Simulation summary

HSE06@PBE run on AuGaBr4 (space group C2/m), at 3 GPa finished: computed min. direct gap = 2.407 eV
DFT-PBEsol run on WMoS3O (space group Amm2) finished: DOS near E_F (about ±0.4 eV) = 0.505 states/eV per atom
DFT-PBE run on BiSbSeTe2, 2D sheet finished: computed min. direct gap = 1.042 eV
DFT-PBE run on tetragonal LuY2O4Cl (space group #123), at 9 GPa finished: lattice parameter along the a axis = 3.774 Å, lattice parameter c = 8.316 Å, theoretical density = 6.341 g/cm^3, average nearest-neighbor distance = 2.282 Å, minimum distance from O to its nearest neighbors = 2.115 Å, longest O bond length in the first coordination shell = 2.300 Å
DFT-r2SCAN run on tetragonal ordered Zn0.5Hg0.5Se (space group #115) (remark: without LO-TO splitting) finished: highest phonon wavenumber at q = 0 (without LO–TO splitting) = 198 cm^-1
DFT-PBE run on cubic CuIn intermetallic (space group #221) finished: DOS near E_F (about ±0.2 eV) = 0.396 states/eV per atom, total-energy difference E − E_P3m1 = -65.33 meV/atom
GFN1-xTB (tight binding) run on Sn3Si7 (space group R3m), -0.75% biaxial strain in the (0001) plane finished: E_strain = 1.193 meV/atom, mean in-plane stress (negative in compression) = -0.909 GPa
DFT-PBEsol run on TiSiO4 (space group Cmmm), on the lattice of SnSiO4 (remark: without LO-TO splitting) finished: highest phonon wavenumber at q = 0 (without LO–TO splitting) = 756 cm^-1
DFT (LDA) run on rhombohedral ordered Ge0.1Si0.9 (space group #160), -3% biaxial strain in the (0001) plane finished: lattice parameter along the a axis = 3.726 Å, lattice parameter c = 47.68 Å, theoretical density = 2.828 g/cm^3, average nearest-neighbor distance = 2.307 Å, minimum distance from Si to its nearest neighbors = 2.303 Å, longest Si bond length in the first coordination shell = 2.375 Å
MACE-MPA-0 (machine-learned potential) run on hexagonal SnClF (space group #194) finished: cell volume per atom = 32.0 A^3/atom [experiment: SnClF (Pnma): volume 22.59 Å³/atom (diffraction)]
DFT-PBEsol run on monoclinic indium gallium aluminum nitride (In2GaAl3N6) (space group #8) finished: heat of formation = -0.83 eV atom⁻¹
HSE06@PBE run on triclinic ordered HfSnSe0.5S3.5 (space group #1), +0.5% biaxial strain in the (001) plane (remark: doubtful: the step to a band edge, which was taken from another method's bands, may not hold here) finished: computed min. direct gap = 0.644 eV